Calculated properties

PBE predicts that rhombohedral ordered Cs0.5Na0.5Cl [R-3m] has a formation enthalpy of -1.87 eV atom⁻¹.
PBEsol predicts that hexagonal intermetallic RhCo [P-6m2] (ε_biax = +1.5% in the (11-20) plane, all other strains zero) has a net spin moment of 1.23 μB/atom.
PBEsol predicts that monoclinic TaW3Ge2Si6 [Cm] has an average volume per atom of 14.0 A^3/atom.
PET-OMat-S (machine-learned potential) predicts that rhombohedral Sn2Si2CGe3 [R3m] (at 1 GPa) has an average volume per atom of 22.2 A^3/atom.
PET-OMat-S (machine-learned potential) predicts that YScTaNbO8 [P2] (-2.4% uniaxial strain along [001]) has an average volume per atom of 12.5 A^3/atom.
PET-OMAD-S (machine-learned potential) predicts that cubic CsPbCl3 [Pm-3m] has an average volume per atom of 35.4 A^3/atom. Measurements on it find a volume of 35.22 Å³/atom (diffraction).
PET-OMat-S (machine-learned potential) predicts that monoclinic ordered Ge2.5Sn0.5N4 [Pm] has a polycrystalline shear modulus in the Voigt-Reuss-Hill approximation of 66.65 GPa and a Young's modulus E in the Hill approximation of 173.2 GPa.
PBEsol predicts that hexagonal ScMg2Se3F [P-6m2] ((0001)-plane biaxial strain: +3%) has a length of lattice vector a of 3.902 angstrom, a unit-cell parameter c of 10.01 angstrom, a density ρ of 4.399 g/cm3, a mean NN distance of 2.595 angstrom, a shortest center-to-vertex distance in the Sc coordination polyhedron of 2.253 angstrom and a longest center-to-vertex distance in the Sc coordination polyhedron of 2.253 angstrom.
r2SCAN predicts that cubic intermetallic AuSn [Pm-3m] has an electronic DOS in a window of about ±0.2 eV centered on the Fermi energy of 0.408 states/eV per atom, an avg. Fermi velocity vF of 13.36 10⁵ m/s and a structural energy difference relative to the P63/mmc form of 221.8 meV atom⁻¹.
PBEsol predicts that KLaSn2O6 [P4/mmm] (+0.8% biaxial strain in the (001) plane) has a theoretical lowest direct bandgap of 1.820 eV.
RPBE gives tetragonal ordered InP0.5As0.5 [P-4m2] a S-wave velocity of the polycrystalline material of 2.376 km s⁻¹ and a ΘD (elastic) of 255.4 K.
PBE predicts that tetragonal LuCuNiGe2 (lutetium copper nickel germanide) [P4/nmm] has a length of lattice vector a of 4.008 angstrom and a unit-cell parameter c of 10.16 angstrom.
PBE predicts that monoclinic LuScSi2O7 [C2] (ε_biax = +1.6% in the (010) plane, all other strains zero) (remark: doubtful) has a mh* (harmonic average over directions) of 2.246 mₑ.
PBE gives trigonal ordered CdSe0.5Te0.5 [P3m1] ((0001)-plane biaxial strain: +1.5%) a lowest optical phonon frequency at Γ (imaginary shown as negative) of 28.71 cm^-1.
GFN1-xTB (tight binding) gives monoclinic In4GaScN6 (indium gallium scandium nitride) [Cm] a lowest optical phonon frequency at Γ (imaginary shown as negative) of 63.88 cm^-1.
PET-MAD-S 1.6 (machine-learned potential) predicts that YAl3In2N6 [P3m1] (remark: without LO-TO splitting) has a maximum zone-center phonon frequency (no LO-TO splitting) of 728 cm^-1.
PBEsol predicts that trigonal TiSi2C3 [P3m1] has a length of lattice vector a of 3.151 angstrom, a unit-cell parameter c of 15.65 angstrom, a density ρ of 3.455 g/cm3, a mean NN distance of 1.913 angstrom, a shortest center-to-vertex distance in the Ti coordination polyhedron of 1.970 angstrom and a longest center-to-vertex distance in the Ti coordination polyhedron of 2.073 angstrom.
PET-OMAD-S (machine-learned potential) predicts that CoN [F-43m] has an average volume per atom of 9.2 A^3/atom.
HSE03 predicts that wurtzite aluminum nitride ((0001)-plane biaxial strain: -0.75%) has a theoretical lowest direct bandgap of 5.454 eV. In experiments on unstrained AlN (wurtzite, P63mc), the band gap is 6.2 eV (298 K).
PBEsol gives trigonal CrTiNbN3 (chromium titanium niobium nitride) [P3m1] ((0001)-plane biaxial strain: -2%) a length of lattice vector a of 2.944 angstrom, a unit-cell parameter c of 7.375 angstrom, a density ρ of 7.042 g/cm3, a mean NN distance of 2.071 angstrom, a shortest center-to-vertex distance in the N coordination polyhedron of 2.030 angstrom and a longest center-to-vertex distance in the N coordination polyhedron of 2.184 angstrom.
MS2 predicts that L12 Ni3Fe has an electronic DOS in a window of about ±0.2 eV centered on the Fermi energy of 0.612 states/eV per atom, an avg. Fermi velocity vF of 3.799 10⁵ m/s, a spin polarization near EF of -56.26 % and a largest atomic spin magnetic moment of 3.090 μ_B. In experiments on it, the ordered moment is 2.99 μB (Cu3Au type, for Fe, ordered state).
optB88-vdW predicts that a sheet of GeBi2Se2Te2 (remark: doubtful) has an E_vac − E_VBM of 4.66 eV.
PET-MAD-S 1.6+D3(BJ) (machine-learned potential) gives WS2 [P63/mmc] a polycrystalline shear modulus in the Voigt-Reuss-Hill approximation of 45.98 GPa, a Young's modulus E in the Hill approximation of 113.4 GPa, a C11 of 262.6 GPa, a C12 of 72.18 GPa, a C13 of 11.78 GPa and a C33 of 69.90 GPa. When WS2 (P63/mmc) is measured, the Young's modulus is 302.4 GPa (monolayer).
r2SCAN predicts that trigonal Ga3As2Sb [P3m1] has a length of lattice vector a of 4.123 angstrom, a unit-cell parameter c of 20.20 angstrom, a density ρ of 5.370 g/cm3 and a mean NN distance of 2.491 angstrom.
PBE predicts that orthorhombic Pd4HfSi (palladium hafnium silicide) [Pmmn] has an average volume per atom of 15.8 A^3/atom.
vdW-DF gives orthorhombic Ag3LiS2 (silver lithium sulfide) [Ibam] (under uniaxial strain of +1.5% in the [100] direction) an average volume per atom of 23.8 A^3/atom.
MACE-MPA-0 (machine-learned potential) gives ZrAl5C6 [C2/m] an average volume per atom of 10.6 A^3/atom.
PET-OMat-S (machine-learned potential) gives trigonal SnC (tin carbide) [P3m1] an average volume per atom of 16.9 A^3/atom.
PBE+U predicts that Pr3AlC [Pm-3m] has a net spin moment of 1.26 μB/atom.
PET-MAD-S 1.6 (machine-learned potential) gives cubic intermetallic AgCuPdAl [F-43m] a polycrystalline shear modulus in the Voigt-Reuss-Hill approximation of 27.77 GPa, a Young's modulus E in the Hill approximation of 77.86 GPa, a C11 of 135.3 GPa, a C12 of 130.5 GPa, a C44 of 81.49 GPa and a νH of 0.402.
r2SCAN gives a nanosheet of CuCl2 (cupric chloride) (+3% in-plane uniaxial strain perpendicular to the shortest lattice vector, other dimensions fixed) a theoretical energy band gap of 0.79 eV.
r2SCAN predicts that tetragonal ordered W0.5Mo0.5O3 [P4mm] (remark: doubtful) has a unit-cell parameter c of 4.013 angstrom, a mean NN distance of 1.811 angstrom and a shortest center-to-vertex distance in the Mo coordination polyhedron of 1.707 angstrom.